Calculated properties

Calculations on an isolated sheet of NpSeO5 with HSE yield a CBM depth below vacuum of 4.6 eV.
With DFT-LDA, we obtain for the (001) facet of monoclinic CsVSe2 [C2/c] (10.6 Å film) (remark: doubtful: it includes the strain energy of another functional's geometry) a surface energy per unit area of 0.6 J m⁻².
Calculations on an isolated sheet of hexagonal SnAsSe3 [P63mc] (1 layer) with HSE06+D3(BJ) yield an electronic DOS in a window of about ±0.2 eV centered on the Fermi energy of 0.365 states/eV per atom.
Calculations on Lu substituting for Sr in SrH4N2 [Fddd] (1 in 4) with r²SCAN yield an a-axis lattice constant of 7.457 Å, a unit cell dimension b of 7.579 Å, a unit cell dimension c of 11.20 Å, a mean dopant–neighbour distance over the 14 closest atoms of 2.606 Å and an atomic volume change ΔΩ/Ω0 of -3.727 %.
Calculations on monoclinic Ir3SeSTe4 [Cm] with HSEsol yield a calculated band gap of 0.0 eV.
Calculations on Sb incorporated on the Bi sublattice (site 1 of 2) in rhombohedral La8SnBi4Te3 [R-3m] (1 in 8) with HSE yield a substitution energy of -0.4 eV.
Calculations on a neutral B vacancy (site 1 of 2) in trigonal Ga4B2As5Sb [P3m1] (36-atom cell, from the pure elements) with MS-PBEl (remark: doubtful: it includes the strain energy of another functional's geometry) yield a ΔEf of 0.8 eV.
With HSE12s, we obtain for hexagonal Sc4AlN3 [P63/mmc] a bulk elastic modulus of 153 GPa.
With rVV10, we obtain for ErHCl [R-3m] a mean atomic volume of 19 A^3/atom. In the lab, it shows a volume of 17.95 Å³/atom (diffraction).
Calculations on vanadium incorporated on the Sr sublattice in orthorhombic Sr2SnO4 [Cmce] (25% V) with DD-PBE0 yield a calculated widest DOS gap near the Fermi level EF of 3.687 eV, a calculated ε(lowest unoccupied) − ε(highest occupied) of 3.687 eV, a net magnetic moment of the simulation cell (spin only) of 1 μB and a largest on-site spin moment of 0.779 μB. Experimentally, undoped Sr2SnO4 (Cmce) has an optical gap of 4.6 eV (roughly, at an unstated temperature, by optical absorption).
With SevenNet-l3i5 (machine-learned potential), we obtain for monoclinic Hf3Ni2Si4 [C2/m] a frequency of the lowest Γ-point optical mode (negative values denote imaginary frequencies) of 69.33 cm⁻¹.
Calculations on a neutral C vacancy in cubic Hf2Rh6C [Fm-3m] (36-atom cell, from the pure elements) with MACE-MPA-0 (machine-learned potential) yield a ΔEf of 0.1 eV.
Calculations on Sc2ZrTi3Nb2C8 [C2/m] with r²SCAN yield a mean separation ⟨d⟩ between zirconium and its 6 closest neighbors of 2.248 Å and a mean separation ⟨d⟩ between titanium and its 6 closest neighbors of 2.229 Å.
Calculations on a (001) film of Y5Ir2 (about 7 Å thick) with GGA-PBEsol yield an electron work function of 3.2 eV.
Calculations on Rh incorporated on the Ag sublattice in tetragonal Ti2Ag [I4/mmm] (1 in 9) with MACE-MPA-0 (machine-learned potential) (remark: doubtful) yield a substitution energy of -0.9 eV.
With BEEF-vdW, we obtain for the (001) facet of orthorhombic Ti5MnPt6 [Immm] (5.9 Å film) (remark: doubtful) an electronic DOS in a window of about ±0.2 eV centered on the Fermi energy of 1.026 states/eV per atom, a spin polarisation of the electronic states near the Fermi level of -7.79 % and a largest on-site spin moment of 3.174 μB.
With r²SCAN, we obtain for a neutral Zr vacancy in hexagonal Zr2V3Ir [P63/mmc] (36-atom cell, from the pure elements) a ΔEf of 5.0 eV.
Calculations on the (010) facet of monoclinic CsBC2F8 [P21/m] (3.8 Å film) with N12 yield an ionisation energy of 7.2 eV.
With r2SCAN+SOC, we obtain for B incorporated on the C sublattice (site 1 of 2) in monoclinic GeSi11C2 [Cm] (1 in 6) an electronic DOS in a window of about ±0.4 eV centered on the Fermi energy of 0.090 states/eV per atom.
Calculations on monteponite (CdO) with WC+SOC yield an electronic DOS in a window of about ±0.4 eV centered on the Fermi energy of 0.301 states/eV per atom.
Calculations on Ga5PAs3Sb [Cm] with SG4 (remark: doubtful: the gap is so narrow that the bands may be inverted) yield an effective mass of electrons of 0.03 m0.
Calculations on a neutral As vacancy (site 3 of 3) in triclinic Ga7P2As3Sb2 [P1] (28-atom cell) with HSE yield a calculated ε(lowest unoccupied) − ε(highest occupied) of 0.000 eV.
Calculations on the (010) facet of monoclinic CrPtNi3 [C2/m] (3.6 Å film) with r²SCAN yield an electronic DOS in a window of about ±0.2 eV centered on the Fermi energy of 1.592 states/eV per atom.
With GGA-PBEsol, we obtain for a neutral Cu vacancy in tetragonal ZrNbCu2Si4 [P4mm] (32-atom cell, from the pure elements) a ΔEf of 1.3 eV.
With DFT-LDA, we obtain for Hg incorporated on the Cd sublattice (next to 4 S) in trigonal CdZn3S3Se [P3m1] (1 in 8) a substitution energy of 0.8 eV.
Calculations on a neutral Ir vacancy (site 2 of 3) in tetragonal La2Ir4CuSi3 [P-4m2] (30-atom cell) with r²SCAN yield an average outward breathing displacement of the defect's nearest neighbours of -0.058 Å and a largest host-atom relaxation distance of 0.126 Å.
With r²SCAN, we obtain for the (110) surface of Ca3AgIn2 [P4/mmm] (10.5 Å film) (remark: doubtful) an electronic DOS in a window of about ±0.2 eV centered on the Fermi energy of 0.443 states/eV per atom.
With HISS, we obtain for a neutral O vacancy (next to 1 Pd) in orthorhombic Ra2PdO3 [Immm] (30-atom cell) a calculated widest DOS gap near the Fermi level EF of 1.753 eV and a calculated ε(lowest unoccupied) − ε(highest occupied) of 1.753 eV.
With GFN1-xTB (tight binding), we obtain for orthorhombic B8P6SbAs [Amm2] a mean atomic volume of 13 A^3/atom.
Calculations on a neutral Y vacancy in scheelite-type YVO4 [I41/a] (24-atom cell) with HSE yield a calculated widest DOS gap near the Fermi level EF of 2.188 eV, a calculated ε(lowest unoccupied) − ε(highest occupied) of 0.564 eV, a net magnetic moment of the simulation cell (spin only) of 3 μB and a largest on-site spin moment of 0.461 μB. When undoped YVO4 (I41/amd) is measured, the optical gap is 4.0 eV (absorption edge, approximate).
With BLYP, we obtain for hexagonal Zr3O [P6322] (remark: doubtful: it includes the strain energy of another functional's geometry) a formation energy from the elements of -1.4 eV per atom.
Calculations on a neutral Sb vacancy (site 1 of 2) in VSb2Se4 [C2/m] (28-atom cell, from the pure elements) with PET-OMat-S (machine-learned potential) (remark: doubtful: it includes the strain energy of another functional's geometry) yield a ΔEf of -0.2 eV.